Measurements on Cu2FeGeS4 (I-42m) find an ordered moment of 3.5 μB (for Fe, give or take 0.3, at 4.2 K, by neutron diffraction, on a powder). Within r2SCAN, Cu<sub>2</sub>FeGeS<sub>4</sub> (No. 82) is found to have a max. atomic-sphere spin moment m<sub>s</sub> of 3.19 μB. CoSc<sub>6</sub>Se<sub>5</sub> (No. 12) was studied in r2SCAN, where its max. atomic-sphere spin moment m<sub>s</sub> equals 0.31 μB. Sr2MnRh4Sb3 (P-4m2) was studied in r2SCAN, where its max. atomic-sphere spin moment m<sub>s</sub> equals 3.96 μB. Within r2SCAN, Mn<sub>2</sub>NiGe<sub>2</sub> (No. 26) is found to have a max. atomic-sphere spin moment m<sub>s</sub> of 3.19 μB, an average spin splitting in the highest 1 eV of occupied states of 0.048 eV, a splitting between spin-up and spin-down bands averaged over the bottom 1 eV of empty states of 0.075 eV and a largest transport spin polarization of 5 %. BaCoP<sub>2</sub>O<sub>7</sub> (No. 2) was studied in r2SCAN+U, where its max. atomic-sphere spin moment m<sub>s</sub> equals 2.59 μB. Within r2SCAN, Ti<sub>2</sub>Cr<sub>2</sub>C<sub>3</sub> (No. 12) is found to have a max. atomic-sphere spin moment m<sub>s</sub> of 1.11 μB. Within r2SCAN, Li<sub>4</sub>Pa<sub>3</sub>NpSe<sub>8</sub> (No. 166) is found to have a max. atomic-sphere spin moment m<sub>s</sub> of 3.74 μB. CaFeIrSi2 (I-4m2) was studied in r2SCAN, where its max. atomic-sphere spin moment m<sub>s</sub> equals 2.15 μB. Within r2SCAN, NbFe<sub>4</sub>Pt<sub>5</sub> (No. 123) is found to have a max. atomic-sphere spin moment m<sub>s</sub> of 3.31 μB. Y<sub>2</sub>FeIn<sub>8</sub> (No. 123) was studied in r2SCAN, where its max. atomic-sphere spin moment m<sub>s</sub> equals 2.56 μB. Y<sub>3</sub>MnGaS<sub>7</sub> (No. 173) was studied in r2SCAN, where its max. atomic-sphere spin moment m<sub>s</sub> equals 4.18 μB, its average spin splitting in the highest 1 eV of occupied states equals 0.015 eV, its splitting between spin-up and spin-down bands averaged over the bottom 1 eV of empty states equals 0.022 eV and its energy difference E<sub>non</sub>-AM − E<sub>AM</sub> between the most stable non-altermagnetic and altermagnetic orders equals 0.1 meV per magnetic atom. MgTi<sub>2</sub>MnIr<sub>2</sub>Ga<sub>2</sub> (No. 115) was studied in r2SCAN, where its max. atomic-sphere spin moment m<sub>s</sub> equals 3.81 μB. Within r2SCAN+U, lithium vanadium oxyfluoride (Li<sub>2</sub>VO<sub>2</sub>F) (No. 12) is found to have a max. atomic-sphere spin moment m<sub>s</sub> of 1.47 μB. AgCrHfS<sub>4</sub> (No. 74) was studied in r2SCAN, where its max. atomic-sphere spin moment m<sub>s</sub> equals 2.79 μB and its energy difference E<sub>non</sub>-AM − E<sub>AM</sub> between the most stable non-altermagnetic and altermagnetic orders equals -33 meV per magnetic atom. As measured, Mn5Ge3 (hexagonal Mn5Si3-type (D8_8), P63/mcm) has an ordered moment of 2.35 μB (powder, for Mn, 50 K, vibrating sample magnetometry). Mn<sub>5</sub>Ge<sub>3</sub> (No. 140) was studied in r2SCAN, where its max. atomic-sphere spin moment m<sub>s</sub> equals 3.52 μB and its energy difference E<sub>non</sub>-AM − E<sub>AM</sub> between the most stable non-altermagnetic and altermagnetic orders equals -41 meV per magnetic atom. Within r2SCAN, V<sub>6</sub>PtAs (No. 200) is found to have a max. atomic-sphere spin moment m<sub>s</sub> of 0.70 μB.